C4H4ClNOS (P21/c): theory against experiment

Volume
- calculated, r2SCAN+rVV10: 12.23 Å³/atom
- measured: 12.77 Å³/atom (173 K, diffraction)